Simulation summary

## FeCo₂Ga₂ [Pmma, no. 51]
PBE results
unit-cell parameter a: 4.876 Å
b lattice parameter: 3.935 Å
lattice parameter c: 6.880 Å

## SrSnS₃ [R3m, no. 160], pressure: 4.5 GPa
rev-vdW-DF2 results
unit-cell parameter a: 3.963 Å
lattice parameter c: 24.76 Å
D_calc: 4.474 g/cm^3
mean nearest-neighbor separation: 2.713 Å
shortest Sr–neighbor distance in the first coordination shell: 2.780 Å
longest Sr bond length in the first coordination shell: 3.008 Å

## EuNi₇In₆ [Ibam, no. 72]
PBE+U results
unit-cell parameter a: 8.114 Å
b lattice parameter: 9.389 Å
lattice parameter c: 12.58 Å

## Cd2HgF6 [P-3m1], -3% biaxial strain in the (0001) plane
r2SCAN results
unit-cell parameter a: 3.741 Å
lattice parameter c: 9.897 Å
D_calc: 7.467 g/cm^3
mean nearest-neighbor separation: 2.322 Å
shortest Cd–neighbor distance in the first coordination shell: 2.309 Å
longest Cd bond length in the first coordination shell: 2.423 Å

## NaGdGa6 [P4/mmm], -3% biaxial strain in the (110) plane
PBE results
unit-cell parameter a: 4.287 Å
lattice parameter c: 8.334 Å
D_calc: 6.500 g/cm^3
mean nearest-neighbor separation: 2.944 Å
shortest Ga–neighbor distance in the first coordination shell: 2.944 Å
longest Ga bond length in the first coordination shell: 3.114 Å

## NbMo₃S₇Se [P3m1, no. 156], (0001) in-plane biaxial strain of +0.5%
PBE+D3(BJ) results
unit-cell parameter a: 3.218 Å
lattice parameter c: 24.09 Å
D_calc: 5.258 g/cm^3
mean nearest-neighbor separation: 2.430 Å
shortest Nb–neighbor distance in the first coordination shell: 2.447 Å
longest Nb bond length in the first coordination shell: 2.448 Å

## GeBi2Sb2Se7 [P3m1], +0.5% biaxial strain in the (0001) plane
rVV10 results
unit-cell parameter a: 4.180 Å
lattice parameter c: 22.42 Å
D_calc: 6.298 g/cm^3
mean nearest-neighbor separation: 2.901 Å
shortest Sb–neighbor distance in the first coordination shell: 2.861 Å
longest Sb bond length in the first coordination shell: 3.079 Å

## BaPr₂Mn₃O₉ [C2/m, no. 12]
PBE+U results
unit-cell parameter a: 9.692 Å
b lattice parameter: 5.573 Å
lattice parameter c: 13.68 Å
lattice parameter β (conventional cell): 90.80 °

## Ti₂V₂Si₃Ge [Pm, no. 6], +2% uniaxial strain parallel to [010]
r2SCAN results
unit-cell parameter a: 4.893 Å
b lattice parameter: 3.714 Å
lattice parameter c: 6.292 Å
D_calc: 5.151 g/cm^3
mean nearest-neighbor separation: 2.473 Å
shortest Si–neighbor distance in the first coordination shell: 2.376 Å

## LaPd₂Ge₂ [I4/mmm, no. 139], pressure: 2 GPa
PBE results
unit-cell parameter a: 4.380 Å
lattice parameter c: 10.14 Å
D_calc: 8.480 g/cm^3
mean nearest-neighbor separation: 2.686 Å
shortest La–neighbor distance in the first coordination shell: 3.341 Å
longest La bond length in the first coordination shell: 3.351 Å
experiment: LaPd2Ge2 (CeAl2Ga2 type, I4/mmm) at ambient pressure: a = 4.338, c = 10.063 Å

## ZrRuSi [P6̄2m, no. 189], pressure: 12 GPa
PBEsol results
unit-cell parameter a: 6.539 Å
lattice parameter c: 3.592 Å
D_calc: 8.256 g/cm^3
mean nearest-neighbor separation: 2.518 Å
shortest Zr–neighbor distance in the first coordination shell: 2.665 Å
longest Zr bond length in the first coordination shell: 2.966 Å
experiment: ZrRuSi (Fe2P type, P-62m) at ambient pressure: a = 6.684, c = 3.672 Å (298 K)

## ordered ZnS₀.₈Te₀.₂ [I4̄m2, no. 119], (001) in-plane biaxial strain of -1.5%
LDA results
unit-cell parameter a: 3.807 Å
lattice parameter c: 27.53 Å
D_calc: 4.850 g/cm^3
mean nearest-neighbor separation: 2.329 Å
shortest Zn–neighbor distance in the first coordination shell: 2.306 Å
longest Zn bond length in the first coordination shell: 2.535 Å

## ZrSn₃S₈ [R3̄m, no. 166]
PBE results
unit-cell parameter a: 7.470 Å
lattice parameter c: 18.25 Å
D_calc: 3.976 g/cm^3
mean nearest-neighbor separation: 2.600 Å
shortest S–neighbor distance in the first coordination shell: 2.598 Å
longest S bond length in the first coordination shell: 2.607 Å

## LiC [Immm, no. 71], (100) in-plane biaxial strain of -2.25%
PBE results
unit-cell parameter a: 3.654 Å
b lattice parameter: 4.720 Å
lattice parameter c: 5.246 Å
D_calc: 1.391 g/cm^3
mean nearest-neighbor separation: 1.700 Å
shortest Li–neighbor distance in the first coordination shell: 2.144 Å
experiment: LiC (Immm): a = 3.656, b = 4.834, c = 5.442 Å (single crystal, powder X-ray diffraction, on the paper's own axes); unstrained LiC (orthorhombic, Immm): density 1.3 g/cm³

## CoNiTi₂O₆ [R3, no. 146]
PBE results
unit-cell parameter a: 5.076 Å
lattice parameter c: 13.89 Å
D_calc: 4.972 g/cm^3
mean nearest-neighbor separation: 1.919 Å

## Ba3Sn2 [P43212]
r2SCAN results
unit-cell parameter a: 6.666 Å
lattice parameter c: 18.06 Å
D_calc: 5.375 g/cm^3
mean nearest-neighbor separation: 3.336 Å
shortest Sn–neighbor distance in the first coordination shell: 2.974 Å
longest Sn bond length in the first coordination shell: 2.974 Å